Computed values

According to PET-OMat-S (machine-learned potential), GeSiO4 (space group No. 5) has a volume of 16 Å³ per atom.
According to PBE, Ni2GeSi (space group No. 31) ((010) plane strained biaxially by -2%) has a volume of 13 Å³ per atom.
At the EAM (force field) level, L12 Au3Ag (space group No. 221) ((001) plane strained biaxially by +1%) shows a volume of 17 Å³ per atom.
At the MACE-MPA-0 (machine-learned potential) level, Al2Ni (space group No. 63) shows a volume of 13 Å³ per atom.
According to PET-OMat-S (machine-learned potential), Zr5C2N3 (space group No. 166) (under 8 GPa pressure) has a volume of 12 Å³ per atom.
According to PBE, IrVO4 (space group P-421m) has a volume of 10 Å³ per atom.
According to LDA, RuSi2 (space group No. 225) has a volume of 15 Å³ per atom.
According to PBEsol, NaTlO (space group No. 129) has a volume of 20 Å³ per atom.
According to PBEsol, Ti2ZrBa3O9 (space group No. 99) (uniaxially strained by +2% along [100]) has a volume of 14 Å³ per atom.
At the SevenNet-0 (machine-learned potential) level, CuPbK2I6 (space group No. 225) shows a volume of 43 Å³ per atom.
At the SevenNet-0+D3(BJ) (machine-learned potential) level, SrTaSbO6 (space group F-43m) shows a volume of 14 Å³ per atom.
At the PET-OMat-S (machine-learned potential) level, Ga3Pd5 (space group No. 55) shows a volume of 15 Å³ per atom. When Ga3Pd5 (Pbam) is measured, the volume is 14.35 Å³/atom (diffraction).
According to PET-OMat-S (machine-learned potential), Ti3HfSi4 (space group No. 6) (Pm chemical order, 40% hetero-pairs) has a volume of 16 Å³ per atom.
At the PBEsol level, TiHf3O8 (space group No. 115) shows a volume of 11 Å³ per atom.
According to PBE+U, ZrFe3Rb2F12 (space group No. 12) has a volume of 18 Å³ per atom.
At the PBE level, SnSi3Ge4 (space group No. 38) ((010) plane strained biaxially by -2%) shows a volume of 23 Å³ per atom.
At the PBE+D3(BJ) level, SbVSe4 (space group No. 156) shows a volume of 23 Å³ per atom.
According to PBEsol, Bi2Cs3 (space group No. 15) (uniaxially strained by +0.5% along [100]) has a volume of 50 Å³ per atom. Experiment gives unstrained Bi2Cs3 (C2/c) a volume of 50.91 Å³/atom (293 K, diffraction).
According to PBE, ScNa3Cl6 (space group No. 14) ((001) plane strained biaxially by -2.4%) has a volume of 24 Å³ per atom.
At the PBE level, Co2RhRu (space group No. 123) shows a volume of 12 Å³ per atom.
At the PBE level, rock-salt YS (space group No. 225) shows a volume of 21 Å³ per atom. As measured, it has a volume of 20.65 Å³/atom (diffraction).
At the PET-OMat-S (machine-learned potential) level, rock-salt TiN ((110) plane strained biaxially by +0.75%) shows a volume of 10 Å³ per atom. Measurements on unstrained TiN (Fm-3m) find a volume of 9.49 Å³/atom (diffraction).
According to PET-OMat-S (machine-learned potential), Au6AgRbS4 (space group No. 8) (uniaxially strained by -1% along [010]) has a volume of 27 Å³ per atom.
According to PBEsol, AgNa3H4O4 (space group No. 8) (uniaxially strained by -0.75% along [010]) has a volume of 10 Å³ per atom.